With vdW-DF-cx, we obtain for Sr2TlInBr6 (space group R3) an atomic volume of 37.8 Å^3/atom. With MACE-MPA-0 (machine-learned potential), we obtain for Zn2TiO4 (space group C2/m) an atomic volume of 12.1 Å^3/atom. As measured, Zn2TiO4 (P4322) has a volume of 10.81 Å³/atom (diffraction). With r²SCAN, we obtain for BaScCuTe3 (space group Cmcm) an atomic volume of 29.6 Å^3/atom. With LDA, we obtain for rock-salt YP (space group Fm-3m) an atomic volume of 21.5 Å^3/atom. Measurements on it find a volume of 22.69 Å³/atom (diffraction). Calculations on In3P2As (space group P3m1) with PET-OMAD-S (machine-learned potential) yield an atomic volume of 26.3 Å^3/atom. With rev-vdW-DF2, we obtain for rutile iridium oxide (+2% uniaxial strain along [100]) an atomic volume of 10.8 Å^3/atom. As measured, unstrained IrO2 (P42/mnm) has a volume of 10.68 Å³/atom (diffraction). With rigid-ion Morse (force field), we obtain for TiGeO4 (space group I-4m2) (-2% biaxial strain in the (001) plane) an atomic volume of 10.7 Å^3/atom. Calculations on zinc germanium nitride (space group I-42d) (+0.5% biaxial strain in the (001) plane) with r²SCAN yield an atomic volume of 11.4 Å^3/atom. Experiment gives unstrained ZnGeN2 (Pna21) a volume of 11.40 Å³/atom (diffraction).